First-principles data

We ran PBE on a freestanding sheet of ZrSnS4 and found that its ionisation energy is 6.5 eV. We ran r2SCAN on L21 SnMnNi2 and found that its electronic DOS in a window of about ±0.2 eV centered on the Fermi energy is 0.504 states/eV per atom, its mean carrier speed at the Fermi energy is 5.785 10⁵ m/s, its spin polarisation of the electronic states near the Fermi level is -23.24 % and its maximum site-projected spin moment is 3.844 μB. When orthorhombic Co3RuSi8 (Cmmm, orthorhombic) (-0.75% biaxial strain in the (001) plane) is calculated with PBEsol, the longest Ru–X distance (X = first-shell neighbor) is 2.416 angstrom and the lattice strain Δd/d_0 of the (001) planes is 0.842 %. We ran PBE on NbN (Fm-3m) and found that its electronic DOS in a window of about ±0.2 eV centered on the Fermi energy is 0.498 states/eV per atom, its Hill shear modulus is 128.9 GPa, its modulus of elasticity (Hill average) is 339.8 GPa, its second-order elastic constant C11 is 658.0 GPa, its second-order elastic constant C12 is 138.0 GPa and its second-order elastic constant C44 is 77.25 GPa. Experiment gives it a shear modulus of 165 GPa (Voigt average of elastic constants measured by neutron scattering), a Young's modulus of 400 GPa (sound velocity), a C11 of 608 GPa (295 K, neutron scattering), a C12 of 134 GPa (295 K, neutron scattering) and a C44 of 117 GPa (295 K, neutron scattering).